DFT results

At the LDA level, rhombohedral PbSb2S2Te2 (space group No. 160) shows a ΔEf of -0.14 eV/atom.
At the PET-MAD-S 1.6 (machine-learned potential) level, rhombohedral Sc5Al2N7 (space group No. 166) (under uniaxial strain of -1% in the [0001] direction) shows an atomic volume of 10.3 Å^3/atom.
According to PBEsol, an ultrathin sheet of Sc2SSe2 has an electron affinity of 5.18 eV.
According to PBE, cubic GeTiO3 has an atomic volume of 11.7 Å^3/atom.
According to PBE+D3(BJ), Pb2SiGeN4 (space group P3m1) (+2% biaxial strain in the (0001) plane) has an energy difference ΔE with respect to the unstrained lattice of 11.12 meV/atom and an average of the two in-plane principal stresses (tension taken as positive) of 5.385 GPa.
According to PBE, tetragonal PtNiSi2 (space group No. 99) has an atomic volume of 13.4 Å^3/atom.
According to HSE06, rhombohedral ordered HgS0.5Se0.5 (space group No. 160) has a computed electronic band gap of 0.00 eV.
At the LAK level, Cd2SSe (space group R-3m) (remark: doubtful: it includes the strain energy of another functional's geometry) shows a ΔEf of -0.72 eV/atom.
At the MACE-MPA-0 (machine-learned potential) level, tetragonal SrCu2O2 (space group No. 141) (+1.6% (001) biaxial strain) shows an energy difference ΔE with respect to the unstrained lattice of 1.995 meV/atom and an average of the two in-plane principal stresses (tension taken as positive) of 1.302 GPa.
At the HSE06@PBE level, Sn2BiSb3Te8 (space group Cm) (remark: doubtful: the step to a band edge, which was taken from another method's bands, may not hold here) shows a computed min. direct gap of 0.295 eV.
At the PBEsol level, trigonal Pb3Si2C3 (space group No. 156) shows a D(E) averaged from about 0.2 eV below to about 0.2 eV above EF of 0.319 states/eV per atom.
According to r2SCAN, cubic KBa4V3O12 (space group No. 229) has a maximum site-projected spin moment of 0.000 μB.
According to PBE, Ta (space group Pm-3n) has a ρ_calc of 16.05 g/cm3, a mean nearest-neighbor separation of 2.734 Å, a unit-cell parameter a of 5.311 Å and a closest interatomic contact involving tantalum of 2.656 Å. Measurements on Ta (Pm-3n) find a = 5.295 Å (A15 (beta-W type), 293 K, powder X-ray diffraction). Measurements on Ta (Im-3m) find a density of 16.654 g/cm³ (given as specific gravity).
At the PET-OMAD-S (machine-learned potential) level, cubic Ta2MoZn (space group No. 225) shows an atomic volume of 16.1 Å^3/atom.
According to r2SCAN+rVV10, orthorhombic ordered GeS0.25Se0.75 (space group No. 25) (remark: doubtful: it includes the strain energy of another functional's geometry) has a ΔEf of -0.18 eV/atom.
At the PBEsol level, rhombohedral PbHgSSe (space group No. 160) (P = 4 GPa) shows a (V − V0)/V0 of -5.251 %.
According to MACE-MPA-0 (machine-learned potential), orthorhombic GeZrO4 (space group No. 59) (remark: doubtful: it relaxed to a cell whose proportions differ from the given one's by over 8%) has a ΔEf of -2.43 eV/atom.
According to PBEsol, rock-salt CsCl (space group Fm-3m) (-0.5% uniaxial strain along [111]) has a static dielectric constant of 6.0. When unstrained CsCl (Pm-3m) is measured, the static permittivity is 7.2 (table mostly at 300 K).
At the PBE level, hexagonal Mn5Ga3 (space group No. 193) shows a D(E) averaged from about 0.4 eV below to about 0.4 eV above EF of 0.835 states/eV per atom, a spin polarization around the Fermi energy of -3.03 % and a maximum site-projected spin moment of 3.033 μB.
According to LAK, rhombohedral CoNiSi4 (space group No. 166) (+3% (0001) biaxial strain) has a D(E) averaged from about 0.2 eV below to about 0.2 eV above EF of 0.180 states/eV per atom.
At the revPBE level, CsNaF2 (space group R-3m) (+1.5% biaxial strain in the (0001) plane, other dimensions held) shows a computed min. direct gap of 5.326 eV.
According to PBEsol, vacancy-ordered double perovskite Cs2TeCl6 (space group No. 225) (P = 1 GPa) has a static dielectric constant of 7.0.
At the PBE level, monoclinic CSi3O8 (space group No. 5) shows a direction-averaged hole mass mh (harmonic mean) of 2.138 m_0.
According to PBEsol, FeCo3PdNi3 (space group P-4m2) has a ΔEf of 0.02 eV/atom.